zinc-blende FeO (F-43m), on the lattice of ZnO by GGA-PBEsol → bulk modulus B 155 GPa; vs experiment: unstrained FeO (wustite, Fm-3m): bulk modulus 153 GPa (isothermal)
O8Ru3W (P2/m) by PET-MAD-S 1.6 (machine-learned potential) → bulk modulus B 223 GPa
CoFePd2 (Pmmm) by EAM (force field) → bulk modulus B 186 GPa
AlAs3Ga2 (I-4m2) by PET-MAD-S 1.6+D3(BJ) (machine-learned potential) → bulk modulus B 67 GPa
SiGe7 (P-43m) by r2SCAN+rVV10 → bulk modulus B 79 GPa
C2TaV (P4/mmm) by PET-OMat-S (machine-learned potential) → bulk modulus B 299 GPa
Mg5Se2Te3 (C2/m) by PET-OMAD-S (machine-learned potential) → bulk modulus B 54 GPa
N3Sc2Y (P-3m1) by SevenNet-l3i5 (machine-learned potential) → bulk modulus B 175 GPa
Ba3SnTi2O9 (Cmm2) by GGA-PBEsol → bulk modulus B 142 GPa
SiO2 (I4/mcm) by optB88-vdW → bulk modulus B 64 GPa; vs experiment: SiO2 (amorphous, silica glass): bulk modulus 37 GPa
2H-AsIn by PET-OMat-S (machine-learned potential) → bulk modulus B 48 GPa; vs experiment: AsIn (F-43m): bulk modulus 57.9 GPa (from measured elastic constants)
rock-salt SeSn (Fm-3m) by MACE-MPA-0 (machine-learned potential) → bulk modulus B 48 GPa; vs experiment: SeSn (alpha-SeSn, GeS type, orthorhombic Pnma): bulk modulus 31.1 GPa (synchrotron powder XRD in DAC)
HfTi2VN4 (P2/m) by PET-OMat-S (machine-learned potential) → bulk modulus B 259 GPa
Fe2CoPt (Cmmm) by EAM (force field) → bulk modulus B 171 GPa
Mg5S2SeTe2 (I-4m2) by GGA-PBE → bulk modulus B 44 GPa
BiSe3 (P4/mmm) by GGA-PBE → bulk modulus B 56 GPa
fluorite-type AuGa2 by r2SCAN+D3(BJ) → bulk modulus B 90 GPa
β-tin Si (I41/amd) by GGA-PBE → bulk modulus B 107 GPa; vs experiment: Si (cubic diamond, Fd-3m): bulk modulus 98 GPa (298 K)
La2O3 (P-4m2) by GGA-PBEsol → bulk modulus B 97 GPa; vs experiment: La2O3 (A-type hexagonal, P-3m1): bulk modulus 113 GPa
ReO3-type AlF3 by GGA-PBE → bulk modulus B 122 GPa; vs experiment: AlF3 (R-3c): bulk modulus 53.06 GPa (powder, 295 K, diamond-anvil X-ray diffraction)
Al by CHGNet 0.3.0 (machine-learned potential) → bulk modulus B 51 GPa; vs experiment: bulk modulus 72 GPa (approximate value)
CdOSeZn (I212121) by MACE-MPA-0 (machine-learned potential) → bulk modulus B 72 GPa
GeSi (P63/mmc) by GFN1-xTB (tight binding) → bulk modulus B 105 GPa
Ti2SiV (P4/mmm) by PET-OMat-S (machine-learned potential) → bulk modulus B 141 GPa